Simulation summary

* Hf3SiO8 (Immm): HSE06@PBE calculated energy band gap 4.61 eV
* MnTe (P63/mmc): DFT-PBEsol mean atomic volume 21.1 Å3/atom [measured: MnTe (Fm-3m): volume = 26.73 Å³/atom (diffraction)]
* WTiSe2Te2 (P-6m2), +1% biaxial strain in the (0001) plane: rev-vdW-DF2 cell length a 3.556 Å, lattice constant c 13.12 Å, D_calc 7.453 g/cm³, average distance from each atom to its closest neighbor 2.670 Å, shortest Ti–neighbor distance in the first coordination shell 2.595 Å, maximum distance from Ti to its first-shell neighbors 2.595 Å
* ordered Mg0.5Zn0.5O (P3m1): WC (remark: doubtful: it includes the strain energy of another functional's geometry) energy relative to the ordered P-3m1 structure -1.436 meV atom⁻¹